First-principles data

rock-salt NaBr (Fm-3m) | DFT-HSE06 (remark: without LO-TO splitting) | top optical phonon: 126 cm⁻¹ [experiment: NaBr (Fm-3m): highest zone-centre phonon = 135 cm⁻¹ (film, far-infrared transmission)]
rock-salt NaCl (Fm-3m) | PBE0 (remark: without LO-TO splitting) | top optical phonon: 158 cm⁻¹ [experiment: NaCl (Fm-3m): highest zone-centre phonon = 164 cm⁻¹ (film, far-infrared transmission)]
YVO4 (I41/amd) | rVV10 (remark: without LO-TO splitting) | top optical phonon: 874 cm⁻¹ [experiment: highest zone-centre phonon = 891 cm⁻¹ (powder, FT-Raman)]
pyrochlore Y2Ti2O7 (Fd-3m) | PET-OMAD, harmonic, on a structure that the potential relaxed and DFT didn't (remark: without LO-TO splitting) | top optical phonon: 759 cm⁻¹
cubic AlP | revPBE (remark: without LO-TO splitting) | top optical phonon: 422 cm⁻¹ [experiment: zone-centre TO phonon = 440.3 cm⁻¹]
orthorhombic Sb2Se3 (Pnma) | MS2 (remark: without LO-TO splitting) | top optical phonon: 228 cm⁻¹ [experiment: highest zone-centre phonon = 213 cm⁻¹ (at 300 K, by Raman spectroscopy, on a single crystal)]
rock-salt RbI | r²SCANh (remark: without LO-TO splitting) | top optical phonon: 74 cm⁻¹ [experiment: RbI (Fm-3m): highest zone-centre phonon = 76 cm⁻¹ (film, far-infrared transmission)]
zinc-blende BN | SCAN (remark: without LO-TO splitting) | top optical phonon: 1047 cm⁻¹ [experiment: highest zone-centre phonon = 1056 cm⁻¹ (zinc blende (cubic), Raman scattering)]
kyawthuite (BiSbO<sub>4</sub>) | HSEsol (remark: without LO-TO splitting) | top optical phonon: 813 cm⁻¹ [experiment: highest zone-centre phonon = 783 cm⁻¹ (powder, Raman)]
KCl | r²SCAN+D3 (remark: without LO-TO splitting) | top optical phonon: 154 cm⁻¹ [experiment: highest zone-centre phonon = 145.4 cm⁻¹]
huebnerite MnWO₄ | r²SCAN+U, harmonic (remark: without LO-TO splitting) | top optical phonon: 872 cm⁻¹ [experiment: highest zone-centre phonon = 885 cm⁻¹ (wolframite, 298 K, highest Raman-active mode, Ag; infrared modes not listed, Raman spectroscopy)]
hexagonal CdS | rev-vdW-DF2 (remark: without LO-TO splitting) | top optical phonon: 288 cm⁻¹ [experiment: CdS (F-43m): highest zone-centre phonon = 246 cm⁻¹ (film, 4.1 nm, 100 K, in situ resonant Raman)]
rock-salt EuS (Fm-3m) | AM05 (remark: without LO-TO splitting) | top optical phonon: 216 cm⁻¹ [experiment: zone-centre TO phonon = 178 cm⁻¹ (300 K)]
ZnMn2O4 (I41/amd) | PBE0 (remark: without LO-TO splitting) | top optical phonon: 696 cm⁻¹ [experiment: highest zone-centre phonon = 679 cm⁻¹ (tetragonal spinel, ceramic, 300 K, micro-Raman scattering)]
K3SbS4 (Cmc21) | PBE+D3 (remark: without LO-TO splitting) | top optical phonon: 365 cm⁻¹ [experiment: highest zone-centre phonon = 390 cm⁻¹ (powder, Raman)]
Rb2ZrF6 (P-3m1) | B3LYP (remark: without LO-TO splitting) | top optical phonon: 569 cm⁻¹